Calculated properties

tetragonal Ba2ZrGeO6 [P4/mmm] by HSE06 → theoretical smallest direct gap 3.738 eV
trigonal HfTi2GeC4 [P3m1] by HSE06 → theoretical smallest direct gap 1.714 eV
NaCl-type barium oxide, at a pressure of 4 GPa by HSE06 → theoretical smallest direct gap 3.182 eV; vs experiment: BaO (NaCl type, Fm-3m) at ambient pressure: smallest direct gap = 3.98 eV (single crystal, 2 K, direct gap at X point)
Pb2SeTe [I-42d] by HSE06 → theoretical smallest direct gap 1.005 eV; vs experiment: PbSe0.5Te0.5 (alloy, Fm-3m): band gap = 0.3 eV (300 K, optical gap)
rhombohedral ordered In0.2Al0.8P0.6As0.4 [R3m], at a pressure of 1.5 GPa by TASK → theoretical smallest direct gap 3.193 eV
triclinic MgGaAlSeS2Te [P1], (001) biaxial strain, ε = -0.8% by HSE12 → theoretical smallest direct gap 3.341 eV, energy relative to the unstrained cell 0.491 meV/atom, mean in-plane stress, positive in tension -0.387 GPa
Ca3Se2Te [P-3m1] by DD-RSH-CAM → theoretical smallest direct gap 3.609 eV
monoclinic HfO2 (hafnium oxide) [C2/m], at the lattice parameters of TiO2 by mBJ → theoretical smallest direct gap 6.204 eV; vs experiment: unstrained HfO2 (phase not stated): smallest direct gap = 5.9 eV